Computed values

VCo [Pm-3m], in the VRu lattice by HSE06 => theoretical band gap 0.00 eV
Mg2CdZnO4 [P-4m2] by HSE06 => theoretical band gap 2.93 eV
BaPtSi3 [I4mm] by HSE06 => theoretical band gap 0.00 eV [experiment: band gap 0 eV (a metal, no gap)]
Ca2BiCl [R-3m] by HSE06 => theoretical band gap 1.05 eV